Calculated properties

When SiGe (P63/mmc) is calculated with GFN1-xTB (tight binding), the atomic volume is 18.6 Å³ per atom. When SnGe3Si8 (P3m1) is calculated with MACE-MPA-0 (machine-learned potential), the E_f is 0.06 eV per atom. We ran PBE+U on EuNi5P3 (Cmcm) and found that its cell parameter a is 3.603 angstrom, its cell parameter along the b axis is 11.72 angstrom and its lattice constant c is 11.52 angstrom. As measured, EuNi5P3 (Cmcm) has a = 3.599, b = 11.737, c = 11.523 Å (single crystal, single-crystal X-ray diffraction, on the paper's own axes). When Ga3AlAs4 (Pmm2) ((100)-plane biaxial strain: -1%) is calculated with DFT-PBEsol, the average electron effective mass is 0.05 m_0. When Mn2Fe2N (Cmmm) is calculated with DFT-PBEsol, the calculated band gap is 0.00 eV. We ran MACE-MPA-0 (machine-learned potential) on HgZn4S5 (I-4m2) (remark: without LO-TO splitting) and found that its top zone-centre optical mode is 300 cm⁻¹. We ran DFT (r2SCAN) on InAl3Se6 (Cm) and found that its first-shell ⟨d⟩ at the Se site is 2.504 angstrom. We ran DFT-PBEsol on Cd3MgS4 (Cmmm) and found that its atomic volume is 19.2 Å³ per atom. When NbPtSe2Te2 (P2/m) is calculated with PBE+D3(BJ), the mass per unit volume is 8.317 g/cm³, the nearest-neighbor distance averaged over all atoms is 2.615 angstrom, the cell parameter a is 5.832 angstrom, the cell parameter along the b axis is 3.683 angstrom, the lattice constant c is 6.517 angstrom and the cell angle beta (conventional cell) is 90.09 degrees. We ran HSE06@PBE on Ge3N4 (I-43d) (-2.25% biaxial (110) strain at constant perpendicular cell length) and found that its calculated direct gap Eg,dir is 3.466 eV. When cuprite (Cu2O) is calculated with DFT-PBEsol, the atomic volume is 12.6 Å³ per atom. In experiments on it, the volume is 12.96 Å³/atom (diffraction). When WMoCuAl5 (P4/mmm) is calculated with DFT-PBE, the softest optical mode frequency at q = 0 (negative if unstable) is 87.71 cm⁻¹. When L12 TaCo3 (Pm-3m) is calculated with PET-OMat-S (machine-learned potential), the Hill-averaged shear modulus GH is 119.8 GPa, the VRH Young's modulus is 305.3 GPa, the stiffness matrix element C11 is 324.0 GPa, the stiffness matrix element C12 is 176.2 GPa, the stiffness matrix element C44 is 165.6 GPa and the isotropic Poisson ratio (VRH) is 0.274. When AgVF5 (Pnma) is calculated with PBE+U, the cell parameter a is 5.867 angstrom, the cell parameter along the b axis is 8.349 angstrom and the lattice constant c is 9.276 angstrom. When Al2PAs (R3m) is calculated with DFT-PBEsol, the softest optical mode frequency at q = 0 (negative if unstable) is 85.28 cm⁻¹. We ran rev-vdW-DF2 on MnNiP2S6 (C2) ((001)-plane biaxial strain: -1.2%) and found that its maximum distance from S to its first-shell neighbors is 2.041 angstrom and its ε⊥ (normal to the (001) plane) is 0.517 %. When a sheet of WReO6 (on the lattice of WMoO6) is calculated with DFT-PBE (remark: doubtful), the work function Φ is 6.70 eV. We ran DFT-PBEsol on Rb2CoSe2 (Ibam) (remark: not the ground state) and found that its net spin moment is 0.60 μ_B/atom. We ran PET-OMat-S+D3(BJ) (machine-learned potential) on Ga3AlIn2N6 (P31m) (+3% uniaxial strain along [1-100]) and found that its energy relative to the unstrained structure is 7.852 meV per atom and its uniaxial stress (tension positive) is 6.491 GPa. When enargite Cu3AsS4 ((001)-plane biaxial strain: +1.6%) is calculated with DFT-PBE, the energy relative to the unstrained structure is 4.088 meV per atom and the average of the two in-plane principal stresses (tension taken as positive) is 2.251 GPa. We ran HSE06@PBE on Pb2HfZrO6 (I4/m) and found that its calculated band gap is 3.20 eV. We ran DFT (r2SCAN) on Ga6Al2P7As (P3m1) (+1.5% biaxial strain in the (0001) plane) and found that its cell parameter a is 3.922 angstrom, its lattice constant c is 25.35 angstrom, its mass per unit volume is 3.757 g/cm³, its nearest-neighbor distance averaged over all atoms is 2.379 angstrom, its d_min(P–first shell) is 2.374 angstrom and its maximum distance from P to its first-shell neighbors is 2.394 angstrom. When V6BiSb (P-6m2) ((11-20)-plane biaxial strain: +3%) is calculated with DFT-PBE, the ε⊥ (normal to the (11-20) plane) is -1.940 %. We ran vdW-DF-cx on NiPS3 (C2/m) (+1% biaxial strain in the (001) plane) and found that its maximum site-projected spin moment is 1.016 μ_B. Measurements on unstrained NiPS3 (monoclinic layered honeycomb, C2/m) find an ordered moment of 1.05 μB (for Ni, quoted from earlier experiment).